{"formula": "BaCaSTe", "sg": "P21/m", "xc": "DFT-r2SCAN", "mean atomic volume [Å^3/atom]": 32.6}
{"formula": "BiMnNi6", "sg": "R-3m, no. 166", "case": "2/2 superlattice", "xc": "HISS", "theoretical energy band gap [eV]": 0.00}
{"formula": "SnGaLa6Mg4", "sg": "Cmmm, no. 65", "case": "1/1 superlattice", "xc": "SOGGA", "remark": "doubtful: it includes the strain energy of another functional's geometry", "formation energy per atom [eV per atom]": -0.30}
{"formula": "MgCdAt4", "sg": "P2221", "case": "4 + 4 superlattice", "xc": "DFT-PBEsol", "formation energy per atom [eV per atom]": -0.76}
{"formula": "Sb2SSe2", "case": "2D slab, double layer, interlayer rotation 180°, Se–Se eclipsed across the interface", "xc": "r2SCAN+D3(BJ)", "ionization energy [eV]": 5.42}
{"formula": "Ga2Al2Co2Mn", "sg": "P4mm, no. 99", "case": "1/1 superlattice", "xc": "MVS", "near-Fermi-level density of states (DOS, window half-width ≈ 0.4 eV) [states/eV per atom]": 0.508, "spin polarization near the Fermi level [%]": 5.74, "largest atomic spin magnetic moment [Bohr magnetons]": 3.111}
{"formula": "AgCuCe2O2S2", "sg": "P2_1/m, no. 11", "case": "2/2 superlattice", "xc": "DFT-PBEsol", "largest atomic spin magnetic moment [Bohr magnetons]": 0.722}
{"formula": "IrGe", "sg": "Pnma, no. 62", "xc": "MVS", "near-Fermi-level density of states (DOS, window half-width ≈ 0.4 eV) [states/eV per atom]": 0.461}
{"formula": "Mo3NbTiTa", "sg": "P2/m, no. 10", "case": "1/1 superlattice", "xc": "DFT-PBEsol", "formation energy per atom [eV per atom]": -0.09}
{"formula": "Ni3PtFeMn", "sg": "Pmmm, no. 47", "case": "2/2 superlattice", "xc": "DFT-PBEsol", "magnetic moment [μB/atom]": 1.33}
{"formula": "GaYGe2", "sg": "P4/mmm, no. 123", "xc": "DFT (LDA)", "near-Fermi-level density of states (DOS, window half-width ≈ 0.4 eV) [states/eV per atom]": 0.386}
{"formula": "1T-NbS2", "sg": "P-3m1", "expt.": "NbS2 (phase not stated): formation enthalpy -356 kJ/mol (298.15 K)", "xc": "HSE06+D3(BJ)", "formation energy per atom [eV per atom]": -1.22}
{"formula": "RbKBr2F2", "sg": "Cmme, no. 67", "case": "2/2 superlattice", "xc": "DFT-HSE06", "average distance from K to its 5 nearest neighbors [Å]": 2.752}
{"formula": "FeReAu2Ga4", "sg": "Pmm2", "case": "1 + 1 superlattice", "xc": "HISS", "theoretical energy band gap [eV]": 0.00}
{"formula": "HfZrB4", "sg": "P6/mmm", "case": "2 + 2 superlattice", "expt.": "HfZrB4 (alloy, P6/mmm): Young's modulus 528.2 GPa (98% dense, micro-indentation)", "xc": "DFT-HSE06", "near-Fermi-level density of states (DOS, window half-width ≈ 0.4 eV) [states/eV per atom]": 0.083, "G_VRH [GPa]": 259.6, "Hill-averaged Young's modulus [GPa]": 582.6, "elastic constant C11 [GPa]": 626.2, "elastic constant C12 [GPa]": 54.84, "elastic constant C13 [GPa]": 120.2}
{"formula": "CaSrRb2P2", "sg": "P-4m2, no. 115", "xc": "DFT-PBEsol", "elastic constant C33 [GPa]": 38.51, "elastic constant C44 [GPa]": 5.03, "highest zone-center phonon frequency of the computed cell [cm-1]": 231.1, "ν (Hill average)": 0.310, "polycrystalline longitudinal sound velocity [km s⁻¹]": 3.500, "isotropic aggregate V_S [km s⁻¹]": 1.837}
{"formula": "CrW4", "sg": "R-3m, no. 166", "xc": "DFT (LDA)", "remark": "doubtful: it includes the strain energy of another functional's geometry", "formation energy per atom [eV per atom]": 0.08}
{"formula": "PtLaGe2", "sg": "Cmcm, no. 63", "xc": "DFT-HSE06", "near-Fermi-level density of states (DOS, window half-width ≈ 0.4 eV) [states/eV per atom]": 0.291}
{"formula": "Ag2CsI2Br", "sg": "Cmcm, no. 63", "xc": "DFT-r2SCAN", "electron effective mass m* [m0]": 0.35}
{"formula": "Nb4PdIn", "sg": "Cmmm", "xc": "PET-OMAD-S (machine-learned potential)", "formation energy per atom [eV per atom]": -0.17}
{"formula": "lime (CaO)", "expt.": "shear modulus 76.1 GPa (lime, polycrystal, 298 K, 98% dense, ultrasonic interferometry), Young's modulus 181 GPa (polycrystal, 273 K), C11 222 GPa (298 K), C12 58.1 GPa (Brillouin scattering), C44 80.03 GPa (single crystal, 300 K, resonant ultrasound spectroscopy), Poisson's ratio 0.218 (rock salt, single crystal, 298 K, Hill average from single-crystal constants, ultrasonic pulse)", "xc": "MACE-MPA-0+D3(BJ) (machine-learned potential)", "G_VRH [GPa]": 79.33, "Hill-averaged Young's modulus [GPa]": 192.8, "elastic constant C11 [GPa]": 224.4, "elastic constant C12 [GPa]": 57.16, "elastic constant C44 [GPa]": 76.61, "ν (Hill average)": 0.215}
{"formula": "Al2Ag4SrBa", "sg": "Amm2, no. 38", "case": "1/1 superlattice", "xc": "DFT-r2SCAN", "mean atomic volume [Å^3/atom]": 25.1}
{"formula": "VSe2", "sg": "P-3m1", "xc": "r2SCAN+D3(BJ)", "magnetic moment [μB/atom]": 0.36}
{"formula": "AlZnAuCuSc4", "sg": "P3m1, no. 156", "case": "3/3 superlattice", "xc": "DFT-HSE06", "formation energy per atom [eV per atom]": -0.50}
{"formula": "Cu3CoCd4", "sg": "P4/mmm, no. 123", "xc": "DFT (LDA)", "K_u [MJ/m³]": 0.140, "orbital contribution to the magnetic moment of the most magnetic element [Bohr magnetons]": 0.093, "ν (Hill average)": 0.387, "polycrystalline longitudinal sound velocity [km s⁻¹]": 4.171, "isotropic aggregate V_S [km s⁻¹]": 1.788, "elastic-constant Debye temperature T_D [K]": 247.0}
{"formula": "AgK2F5", "sg": "P4/mmm, no. 123", "xc": "DFT-PBEsol", "mean atomic volume [Å^3/atom]": 17.9}
{"formula": "C54-TiSi2", "expt.": "Debye temperature 727 K (single crystal, from elastic constants, Hill average of Nakamura's measured single-crystal elastic constants)", "xc": "DFT-PBEsol", "elastic-constant Debye temperature T_D [K]": 734.8}
{"formula": "HgGeS", "sg": "Pmmn, no. 59", "xc": "optPBE-vdW", "formation energy per atom [eV per atom]": -0.23}
{"formula": "RhMnAu2S4", "sg": "P2, no. 3", "case": "1/1 superlattice", "xc": "DFT-PBEsol", "mean atomic volume [Å^3/atom]": 17.3}
{"formula": "Ti2CdSi", "sg": "R-3m, no. 166", "xc": "WC", "theoretical energy band gap [eV]": 0.00}
{"formula": "MoCa2SeO8", "sg": "I-4, no. 82", "case": "1/1 superlattice", "xc": "PET-OMat-S+D3(BJ) (machine-learned potential)", "G_VRH [GPa]": 42.55, "Hill-averaged Young's modulus [GPa]": 109.1, "highest zone-center phonon frequency of the computed cell [cm-1]": 823.9, "ν (Hill average)": 0.282, "polycrystalline longitudinal sound velocity [km s⁻¹]": 5.817, "isotropic aggregate V_S [km s⁻¹]": 3.204}
{"formula": "Sn4Pb2S4TeSe", "sg": "Cm, no. 8", "case": "1/1 superlattice", "xc": "DFT-r2SCAN", "average distance from Se to its 6 nearest neighbors [Å]": 3.080, "average distance from Te to its 6 nearest neighbors [Å]": 3.143}